Simulation summary

According to DFT (PBEsol), Co2PtNi2Al5 (space group Amm2) has a net magnetic moment μ of 0.0 μB/atom.
According to MS2, MnNi6In (space group P4/mmm) (lattice parameters set to MnPd6In values) has a net magnetic moment μ of 0.9 μB/atom.
At the r²SCAN+SOC level, MnAl2 (space group P4/mmm) (lattice parameters set to MnGa2 values) shows a net magnetic moment μ of 0.6 μB/atom.
At the RS-DDH level, BeMnS2 (space group I-42d) shows a net magnetic moment μ of 0.0 μB/atom.
At the mBJ level, NaMoIn2F6 (space group Fm-3m) shows a net magnetic moment μ of 0.3 μB/atom.
At the HSE12s level, Co3Cu5 (space group P4/mmm) shows a net magnetic moment μ of 0.9 μB/atom.
At the DFT (PBEsol) level, HfZrTi2V2Ru2 (space group P-4m2) (remark: not the ground state) shows a net magnetic moment μ of 0.5 μB/atom.
At the TASK level, Mn3Rh (space group P-4m2) (under +5.4% shear between [001] and [110]) shows a net magnetic moment μ of 0.0 μB/atom.
At the r2SCAN meta-GGA level, ordered CdMnSe0.5Te1.5 (space group P3m1) shows a net magnetic moment μ of 1.2 μB/atom.
At the HISS level, Co2Ag2Ir3 (space group Cm) (+0.8% (001) biaxial strain) shows a net magnetic moment μ of 0.9 μB/atom.
According to WC, FePt2Ga (space group I4/mmm) has a net magnetic moment μ of 0.8 μB/atom.
According to r2SCAN meta-GGA, Ti8Co3Cu5 (space group P4mm) has a net magnetic moment μ of 0.2 μB/atom.
According to HSE06 hybrid DFT, Cr2Al (space group P-3m1) (FM configuration) has a net magnetic moment μ of 0.0 μB/atom.
At the HSE06 hybrid DFT level, Mg2MnSe3 (space group Imm2) shows a net magnetic moment μ of 0.8 μB/atom.
According to DFT (PBEsol), TiFe5 (space group F-43m) has a net magnetic moment μ of 1.6 μB/atom.
At the DFT (PBEsol) level, GeMoF6 (space group R-3) shows a net magnetic moment μ of 0.2 μB/atom.
At the TASK level, CsRbMnCl4Br2 (space group I-4m2) (on the lattice of CsKMnCl4Br2) shows a net magnetic moment μ of 0.3 μB/atom.
According to MS-B86bl, FeIrNiAl (space group Pmmm) has a net magnetic moment μ of 0.9 μB/atom.
According to HISS, Ru2CoPt4Ag (space group P4/mmm) has a net magnetic moment μ of 1.2 μB/atom.
According to r2SCAN meta-GGA, Gd4BiSbO4 (space group P4/mmm) has a net magnetic moment μ of 2.8 μB/atom.
According to DFT (PBEsol), CrCdO6I (space group P312) has a net magnetic moment μ of 0.3 μB/atom.
According to OFR2, TaTiCo4Al2 (space group P4/mmm) has a net magnetic moment μ of 0.4 μB/atom.
At the mBEEF level, D03 Fe3Ge (spin-polarized, FM) shows a net magnetic moment μ of 1.7 μB/atom. Experiment gives Fe3Ge (Fm-3m) a saturation moment per atom of 1.323 μB (saturation magnetisation).
According to r2SCAN meta-GGA, Co2AlSn (space group P4/mmm) (P4/mmm atomic arrangement with 67% mixed pairs) has a net magnetic moment μ of 0.3 μB/atom.
At the AM05+U level, GdBi2O4Cl (space group P4/mmm) (-1% biaxial strain in the (001) plane) shows a net magnetic moment μ of 0.9 μB/atom.
At the DFT (PBEsol) level, CoNiInSb (space group Pmma) (+3% (100) biaxial strain, out-of-plane dimension fixed) shows a net magnetic moment μ of 0.2 μB/atom.
At the rMS-RPBEl level, Mn2Ni3AlS8 (space group R-3m) shows a net magnetic moment μ of 0.5 μB/atom.
At the DFT-LDA level, CoPt4 (space group R-3m) (120° spiral magnetic order) shows a net magnetic moment μ of 0.0 μB/atom.
At the r2SCAN meta-GGA level, Fe7Pd2 (space group P-3m1) (lattice parameters set to Fe7Co2 values) shows a net magnetic moment μ of 2.3 μB/atom.
According to DFT (PBEsol), Ni2Ag3 (space group I4/mmm) has a net magnetic moment μ of 0.2 μB/atom.
According to DFT-LDA, TiMnIr6 (space group P-6m2) has a net magnetic moment μ of 0.1 μB/atom.
At the r2SCAN meta-GGA level, FeCo2Ni9 (space group P4/mmm) (at 8 GPa) shows a net magnetic moment μ of 1.1 μB/atom.